Computed values

formula  space group  method  result  experiment
monoclinic CuTlPSe$_3$  P2$_1$/c, no. 14  r²SCAN  r2SCAN-calculated ε$_{inf}$ 7.85  -
α-CsSb  P212121  GGA-PBE  cell volume per atom 49.9 Å^3/atom  volume = 46.16 Å³/atom (diffraction)